Calculated properties

When Mn2Fe2N (P4/mmm) is calculated with DFT-LDA, the net magnetic moment is 1.81 μB per atom. When Ba2MnO3 (Immm) is calculated with HSEsol, the net magnetic moment is 0.53 μB per atom. When Pd3Si2 (R-3m) (biaxially strained by -2.4% in the (0001) plane) is calculated with MACE-MPA-0 (machine-learned potential), the volume is 14.5 Å³ per atom. We ran RPA@r²SCAN on Ru2CuAl (Fm-3m) and found that its formation energy is -0.06 eV per atom. When HfSc3Ti4P4 (I4mm) is calculated with DFT (PBEsol), the volume is 15.9 Å³ per atom. We ran r²SCAN+D3(BJ) on Zr2SiPTe2 (P-4m2) and found that its density is 6.133 g/cm³, its mean distance to the nearest neighbour is 2.760 Å, its lattice constant a is 3.663 Å, its lattice constant c is 10.03 Å and its mean distance from the Zr site to its 8 nearest neighbours is 2.845 Å. When CsK2I3 (P-3m1) is calculated with DSH, the computed smallest direct gap is 6.565 eV. We ran DFT (PBEsol) on hcp Ru (P6_3/mmc) (under uniaxial strain of +1.5% in the [0001] direction) and found that its density of states within about 0.2 eV of the Fermi level is 0.799 states/eV per atom, its mean Fermi velocity is 6.567 10⁵ m/s and its uniaxial stress, positive in tension is 9.128 GPa. When SrMg3SnN4 (Cm) is calculated with r²SCAN+rVV10, the volume is 14.0 Å³ per atom. We ran HSE06 hybrid DFT on HfTiN (P3m1) and found that its density of states within about 0.2 eV of the Fermi level is 0.591 states/eV per atom and its mean Fermi velocity is 3.454 10⁵ m/s. We ran HSE06+BSE on GaAl2P3 (P3m1) (under uniaxial strain of -0.8% in the [0001] direction) and found that its refractive index at 589 nm with excitons is 3.270. We ran optPBE-vdW on Fr2K2OCl2 (I4/mmm) and found that its elastic constant C33 is 27.33 GPa, its elastic constant C44 is 0.55 GPa and its Poisson's ratio (Hill average) is 0.367. We ran PET-OMAD-S (machine-learned potential) on TaIr (I4_1/amd) and found that its volume is 15.7 Å³ per atom. When TaIr (Pmma) is measured, the volume is 15.47 Å³/atom (diffraction). When Fe2Rh4SnPb (Cmmm) is calculated with r2SCAN meta-GGA, the density is 11.53 g/cm³, the mean distance to the nearest neighbour is 2.723 Å, the lattice constant a is 5.874 Å, the lattice constant b is 7.080 Å, the lattice constant c is 5.884 Å and the mean distance from Sn to its 12 nearest neighbours is 2.790 Å. When InSc2Zr (P4/mmm) is calculated with PET-MAD-S 1.6 (machine-learned potential) (remark: without LO-TO splitting), the highest zone-center phonon frequency is 192 cm⁻¹. When RbAgS (P6_3/mmc) is calculated with r2SCAN meta-GGA (remark: without LO-TO splitting), the highest zone-center phonon frequency is 193 cm⁻¹.